Simulation summary

With EAM (force field), we obtain for 4H-Ag (#194) a cell volume per atom of 17.2 Å3/atom. In the lab, it shows a volume of 18.04 Å³/atom (diffraction).
Calculations on L10 TiRh (-3% biaxial strain in (110), no Poisson relaxation) with DFT (PBE) yield an average DOS within approximately ±0.2 eV of the Fermi level of 1.204 states/eV per atom, a ⟨v_F⟩ of 3.694 10⁵ m/s, an energy relative to the unstrained structure of 40.14 meV atom⁻¹ and a ⟨σ_∥⟩ (tension positive) of -14.75 GPa.
Calculations on MgAl2O4 (#160) with LAK yield an electron effective mass m* of 0.39 m_e.
With PW91, we obtain for Cu (#225) an average DOS within approximately ±0.2 eV of the Fermi level of 0.282 states/eV per atom and a ⟨v_F⟩ of 11.85 10⁵ m/s.
Calculations on a sheet of GeSe2 (+1.6% biaxial strain in its plane) with DFT (PBE) yield an EA of 5.75 eV.
With PET-OMat-S (machine-learned potential), we obtain for YSc3InN5 (R3m) (+2.25% shear strain between [1-100] and [0001]) an energy relative to the unstrained structure of 1.897 meV atom⁻¹ and a tangential stress of 2.188 GPa.
With DFT (PBEsol), we obtain for ordered Ga0.75Al0.25P (#156) a direction-averaged hole mass m_h (harmonic mean) of 0.299 m_e.
Calculations on beta-Si3N4 with hybrid DFT (HSE06) yield a calculated band gap E_g of 5.78 eV. Experiment gives Si3N4 (amorphous) a band gap of 5.0 eV (approximate value).
With DFT (PBE), we obtain for zinc-blende Si0.5Sn0.5 a formation enthalpy of 0.15 eV atom⁻¹.
Calculations on ordered Mg0.5Zn0.5O (#8) (under biaxial strain of +2% in the (010) plane) with GLLB-SC yield a calculated E_g^dir of 3.789 eV. In the lab, Mg0.5Zn0.5O (alloy, P63mc) shows a band gap of 4.5 eV (film).
Calculations on ordered Mg0.2Zn0.8S (#160) with SevenNet-0 (machine-learned potential) (remark: without LO-TO splitting) yield a highest phonon wavenumber at q = 0 (without LO–TO splitting) of 339 cm⁻¹.
Calculations on B2 TiOs with PET-OMat-S (machine-learned potential) (remark: without LO-TO splitting) yield a highest phonon wavenumber at q = 0 (without LO–TO splitting) of 220 cm⁻¹.